Within GGA-PBEsol, m-ZrO2 is found to have an average volume per atom of 11.6 Å^3/atom. When it is measured, the volume is 11.72 Å³/atom (diffraction).
LaAlS3 (R-3c) (-1.5% uniaxial strain along [1-100]) was studied in PET-MAD-S 1.6 (machine-learned potential), where its average volume per atom equals 20.5 Å^3/atom.
Within r2SCAN+D3(BJ), C6H6In2F2O4 (No. 2) is found to have an average volume per atom of 10.7 Å^3/atom.
Within BLYP, Si3As4 (No. 215) is found to have an average volume per atom of 24.3 Å^3/atom.
Within GGA-PBEsol, Sc2Sr2O5 (No. 123) (-2% axial strain in the [100] direction) is found to have an average volume per atom of 14.2 Å^3/atom.
Within GGA-PBEsol, Al3Co4Ti (No. 123) (ε_biax = -2.4% in the (110) plane) is found to have an average volume per atom of 11.2 Å^3/atom.
C7H8N4S (No. 4) was studied in PET-MAD-S 1.6+D3(BJ) (machine-learned potential), where its average volume per atom equals 10.0 Å^3/atom. In experiments on C7H8N4S (P21), the volume is 10.49 Å³/atom (296 K, diffraction).
ferruccite (NaBF4) was studied in PET-MAD-S 1.6 (machine-learned potential), where its average volume per atom equals 11.6 Å^3/atom. Measurements on it find a volume of 12.11 Å³/atom (diffraction).
Within HSE06+D3, C14H14N4O6 (No. 2) (at 1 GPa) is found to have an average volume per atom of 8.5 Å^3/atom. Measurements on C14H14N4O6 (P-1) at ambient pressure find a volume of 9.08 Å³/atom (100 K, diffraction).
Within r²SCAN, GaAl3Fe2 (No. 227) is found to have an average volume per atom of 13.2 Å^3/atom.
CoTaTi2 (No. 40) was studied in SevenNet-0 (machine-learned potential), where its average volume per atom equals 15.2 Å^3/atom.
Within rSCAN, IrRuO4 (No. 65) (+1% axial strain in the [010] direction) is found to have an average volume per atom of 10.6 Å^3/atom.
Within GGA-PBEsol, Ti3Ta5 (No. 123) is found to have an average volume per atom of 17.2 Å^3/atom.
Within PET-OMat-S (machine-learned potential), NbV4Ti (No. 216) is found to have an average volume per atom of 15.1 Å^3/atom.
TaMoS4 (No. 187) (-1.5% axial strain in the [0001] direction) was studied in rev-vdW-DF2, where its average volume per atom equals 18.3 Å^3/atom.
Al2CuMo (No. 123) (ε_biax = -1.2% in the (100) plane) was studied in PET-MAD-S 1.6 (machine-learned potential), where its average volume per atom equals 13.6 Å^3/atom.
BiLaBa2O6 (No. 148) was studied in r²SCAN, where its average volume per atom equals 17.1 Å^3/atom.
Sn3Sb2Se6 (No. 162) was studied in r²SCAN, where its average volume per atom equals 28.9 Å^3/atom.
SnSr2S3 (No. 15) was studied in WC, where its average volume per atom equals 26.2 Å^3/atom.
Ti2TaNbCo12 (P4/mmm) (-1.6% uniaxial strain along [100]) was studied in SevenNet-0 (machine-learned potential), where its average volume per atom equals 11.8 Å^3/atom.
VAg2BeSe4 (No. 82) was studied in GGA-PBEsol, where its average volume per atom equals 22.0 Å^3/atom.
NbTiSrNaO6 (No. 216) was studied in MACE-MPA-0 (machine-learned potential), where its average volume per atom equals 12.6 Å^3/atom.
Within HSE, Cs2CdZnF6 (P4/mmm) (P4/mmm order with 67% unlike pairs) is found to have an average volume per atom of 16.8 Å^3/atom.
Ru4RhHf5 (No. 123) was studied in PET-OMat-S (machine-learned potential), where its average volume per atom equals 17.1 Å^3/atom.